Computed values

[LDA] (1 1 0)-oriented rock salt BaS surface [Fm-3m, cubic], film thickness 13.3 Å: calculated band gap = 1.61 eV; vs observed: bulk BaS (Fm-3m): band gap = 4.0 eV
[HSE06] PtS2 [P-3m1, trigonal], two-dimensional (2D) nanosheet, 3-layer: calculated band gap = 1.06 eV; vs observed: PtS2 (1T layered, P-3m1): band gap = 1.03 eV (few layers, film, 3.8 nm, 77 K, STS)
[PBE] Li3PS2Se2 [P-421m], (100) surface, 6.2 Å film: calculated band gap = 2.45 eV
[SCAN] Co3Pt2Cu3Al8 [Pmm2]: calculated band gap = 0.00 eV
[rev-vdW-DF2] SnBiSbTe4 [R3m], sheet, 2 layers: calculated band gap = 0.44 eV
[PBE] (1 1 1)-oriented PdSe2 surface [Pa-3, cubic], film thickness 7.2 Å: calculated band gap = 0.00 eV; vs observed: bulk PdSe2 (layered pentagonal, Pbca): band gap = 0.5 eV (optical transmission and reflection)
[r²SCAN+rVV10] SrYCoO4 [I4mm]: calculated band gap = 0.75 eV
[HSE06@PBE] (0001)-oriented CO2 surface [P3221, trigonal], film thickness 7.7 Å: calculated band gap = 7.59 eV
[r²SCAN+D3(BJ)] (0 1 0)-oriented Sc4AlGaN6 surface [C2/m, monoclinic], film thickness 13.8 Å: calculated band gap = 0.94 eV
[PBE] La, (0001) thin film, approx. thickness 9 Å, Y instead of the outermost La: calculated band gap = 0.00 eV
[HSE06@PBE] ordered Mg0.5Cd0.5Se [Cm, monoclinic]: calculated band gap = 2.24 eV
[PBEsol] Hf3C2N [I4/mmm], (110) surface, 4.6 Å film: calculated band gap = 0.00 eV
[MS2] Si2C [Pm]: calculated band gap = 0.00 eV
[HSE06] (0 1 0)-oriented GeSc2SeTe3 surface [Imm2, orthorhombic], film thickness 11.6 Å: calculated band gap = 1.01 eV
[r2SCAN] (0 0 1)-oriented Ru surface [Fm-3m, cubic], film thickness 3.7 Å: calculated band gap = 0.00 eV; vs observed: bulk Ru (phase not stated): band gap = 0 eV (a metal, no gap)
[HSE06@PBE] Sr2PdO3, (001) thin film, around 13 Å in thickness: calculated band gap = 2.10 eV
[PBE0@PBE] (11-20)-oriented In2GaP3 surface [P3m1, trigonal], film thickness 4.1 Å: calculated band gap = 3.19 eV
[HSE06@PBE] (1 1 0)-oriented chalcopyrite BeSnP2 surface, film thickness 7.6 Å: calculated band gap = 1.26 eV
[HSE06@PBE] GaAlSbBi, (11-20) thin film, thickness t ≈ 9 Å (ordered-cell indices), As substitution at the outermost Bi sites: calculated band gap = 1.14 eV
[PBE0] Cs3RbH4 [Pm-3m]: calculated band gap = 3.03 eV
[PBE0@PBE] (0 1 0)-oriented BaNCSCl surface [P21/m, monoclinic], film thickness 4.6 Å: calculated band gap = 6.09 eV
[vdW-DF-C09] (1 0 0)-oriented PtNi2 surface [Immm, orthorhombic], film thickness 6.7 Å: calculated band gap = 0.00 eV
[LDA] W2V2S5Te3 [Cm]: calculated band gap = 0.00 eV
[HSE06] In2AlBP4 [Cm, monoclinic]: calculated band gap = 1.05 eV
[LDA] In3Ga3Se4Te2 [Cm, monoclinic], two-dimensional (2D) nanosheet, 2-layer: calculated band gap = 0.89 eV
[r2SCAN] Ta3NbP4 [C2]: calculated band gap = 0.00 eV
[r2SCAN] (0 1 0)-oriented TiNb2N3 surface [Cmcm, orthorhombic], film thickness 15.3 Å: calculated band gap = 0.00 eV
[HSE06@PBE] LiGaCl4 [C2/m, monoclinic], two-dimensional (2D) nanosheet, 2-layer: calculated band gap = 4.62 eV
[PBE0@PBE] C3Si [R3m, rhombohedral]: calculated band gap = 3.08 eV
[SCAN] ordered In0.5Ga0.5Se [R3m, rhombohedral], two-dimensional (2D) nanosheet, 1-layer: calculated band gap = 1.92 eV
[GLLB-SC] (11-20)-oriented wurtzite GaAs surface [P63mc, hexagonal], film thickness 8.0 Å: calculated band gap = 2.40 eV; vs observed: bulk GaAs (phase not stated): band gap = 1.4 eV (direct, absorption edge)
[HSE06] ordered Ge0.25Si0.75 [R3m, rhombohedral]: calculated band gap = 1.11 eV